DFT results

Formula & Symmetry & System & Theory & Remark & Result & expt. \\
\hline
hexagonal BaCu & P6$_3$/mmc, hexagonal & (11$\bar{2}$0) in-plane biaxial strain of +3.6% & PET-MAD-S 1.6 (machine-learned potential) & - & energy relative to the unstrained cell 9.811 meV/atom; mean in-plane stress, positive in tension 1.180 GPa & - \\
trigonal ordered MoSe$_{1.5}$Te$_{0.5}$ & P3m1, trigonal & (0001) in-plane biaxial strain of -2.25% & GW (G₀W₀@PBE) & - & theoretical band gap 1.05 eV & MoSe1.5Te0.5 (alloy, P63/mmc): optical gap 1.42 eV (1 layer, photoluminescence peak) \\
CrNbTe2O10 & P4 & - & PBEsol & doubtful & lattice constant a 6.743 Å & - \\
TaSiC2 & P-4m2 & on the lattice of VSiC2 & rVV10 & - & density of states at the Fermi level 0.491 states/eV per atom; mean Fermi velocity 4.333 10⁵ m/s & - \\
tetragonal TiWRuAl$_2$ & I4mm, tetragonal & -1% uniaxial deformation along [100] & LAK & - & density of states within about 0.2 eV of the Fermi level 0.636 states/eV per atom & - \\
trigonal BiI$_3$ & P$\bar{3}$, trigonal & (0001) in-plane biaxial strain of +3.6% & PBE+D3(BJ) & - & hole mass (harmonic mean over directions) 3.182 m_e; energy relative to the unstrained cell 8.032 meV/atom; mean in-plane stress, positive in tension 0.732 GPa & - \\
LaCN2Cl & P21/m & +1.5% biaxial strain in the (001) plane & PBEsol & - & mean electron effective mass 2.00 electron masses & - \\
Cu4PdNiSn2 & Pmm2 & -2% biaxial strain in the (001) plane & PBEsol & - & longest distance from Pd to its first shell of neighbours 2.926 Å; strain normal to the (001) plane 2.542 % & - \\
W7Co & Im-3m & - & MACE-MPA-0 (machine-learned potential) & - & longitudinal speed of sound in a polycrystal 5.068 km/s; transverse speed of sound in a polycrystal 2.575 km/s; elastic Debye temperature 344.2 K & - \\
NbWSTe3 & P3m1 & - & r²SCAN+rVV10 & - & formation energy -0.43 eV per atom & - \\
fluorite-type SiO$_2$ & Fm$\bar{3}$m, cubic & - & rSCAN & - & theoretical smallest direct gap 2.654 eV & SiO2 (P42/mnm): optical gap 8.75 eV (single crystal, 290 K, optical absorption threshold) \\
Ga4AlP2As3 & I-4m2 & - & PBEsol & - & hole mass (harmonic mean over directions) 0.161 m_e & - \\